Computed values

In experiments on LiZn (Fd-3m), the volume is 15.14 Å³/atom (diffraction).
Q: What does PET-MAD-S 1.6 (machine-learned potential) give for NaTl-type LiZn in Fd-3m?
A: The mean atomic volume is 14.2 Å³ per atom.

When InBr (Cmcm) is measured, the volume is 32.67 Å³/atom (diffraction).
Q: What does PET-OMAD-S (machine-learned potential) give for orthorhombic indium monobromide in No. 63?
A: The mean atomic volume is 30.4 Å³ per atom.

Task: estimate the PET-OMAD-S (machine-learned potential) result for rhombohedral rubidium scandium sulfide (RbScS2) in No. 166.
Answer: heat of formation -1.78 eV per atom

In experiments on SnO2 (P42/mnm), the C44 is 103.7 GPa (single crystal) and the Poisson's ratio is 0.291 (polycrystal, 293 K).
Task: estimate the PET-OMAD-S (machine-learned potential) result for rutile SnO2 in P42/mnm (started as rutile).
Answer: elastic constant C44 87.45 GPa and Poisson's ratio from the Hill-averaged bulk and shear moduli 0.348

Task: estimate the HSE06@PBE result for cubic Zn4Te3Se in No. 215.
Answer: calculated electronic band gap 1.97 eV

Experiment gives InN (P63mc) a volume of 15.39 Å³/atom (diffraction).
Q: What does DFT (PBEsol) give for w-indium mononitride?
A: The mean atomic volume is 15.5 Å³ per atom.

Q: What does PET-MAD-S 1.6 (machine-learned potential) give for rhombohedral intermetallic AgCuSn in No. 160?
A: The elastic constant C44 is 34.02 GPa, the Poisson's ratio from the Hill-averaged bulk and shear moduli is 0.364, the longitudinal sound velocity v_l (polycrystalline) is 3.625 km/s, the shear sound speed (polycrystalline) is 1.674 km/s and the Debye characteristic temperature from elastic data is 213.8 K.

Q: What does DFT (PBEsol) give for cubic intermetallic LiPtGa2 in No. 225?
A: The elastic constant C44 is 71.96 GPa and the Poisson's ratio from the Hill-averaged bulk and shear moduli is 0.359.

Task: estimate the DFT (PBEsol) result for cubic intermetallic ScNi in No. 221.
Answer: electronic DOS in a window of about ±0.4 eV centered on the Fermi energy 0.689 states/eV per atom, modulus of rigidity (Hill average) 50.76 GPa, VRH-averaged elastic modulus E 133.4 GPa, elastic constant C11 184.4 GPa, elastic constant C12 87.00 GPa and elastic constant C44 52.20 GPa

Q: What does DFT (r2SCAN) give for hexagonal tantalum niobium carbide (TaNbC2) in No. 187?
A: The in-plane ρλ product is 11.22 10⁻¹⁶ Ω m² and the c-axis resistivity–mean free path product is 6.528 10⁻¹⁶ Ω m².

Task: estimate the PBEsol+D3(BJ) result for zinc-blende aluminum monophosphide in No. 216 (+2.4% biaxial strain in (001), no Poisson relaxation).
Answer: strain energy E_s 13.73 meV/atom and average in-plane stress (σ_xx + σ_yy)/2 (tensile > 0) 4.421 GPa

Q: What does DFT (r2SCAN) give for D022 vanadium trialuminide?
A: The average band velocity magnitude at E_F is 2.245 10⁵ m/s.